Computed values

formula & space group & functional & remark & highest zone-center phonon frequency [cm⁻¹] & measured \\
\hline
periclase (magnesium oxide) & - & HSEsol & without LO-TO splitting & 409 & highest zone-centre phonon 396 cm⁻¹ (rocksalt, single crystal, 300 K, infrared spectroscopic ellipsometry) \\
tetragonal zirconium silicon sulfide (ZrSiS) & P4/nmm, #129 & SCAN & without LO-TO splitting & 346 & highest zone-centre phonon 347 cm⁻¹ (tetragonal PbFCl-type, single crystal, 300 K, Raman spectroscopy) \\